Simulation summary

## Ni2Al2Se5 [P-3m1]
DFT-LDA results
remark: not the ground state; doubtful: it includes the strain energy of another functional's geometry
formation enthalpy: -0.52 eV per atom

## orthorhombic LaFe₂PN [#63]
GGA-PBEsol results
formation enthalpy: -0.97 eV per atom

## tetragonal Au₄Cu [#139]
HSE06 hybrid DFT results
remark: doubtful: it includes the strain energy of another functional's geometry
formation enthalpy: -0.03 eV per atom

## orthorhombic K₂S₃ (potassium trisulfide) [#36]
DFT-LDA results
remark: doubtful: it includes the strain energy of another functional's geometry
formation enthalpy: -0.92 eV per atom
observed: formation enthalpy -467 kJ/mol (at 298 K, from a table of recommended values)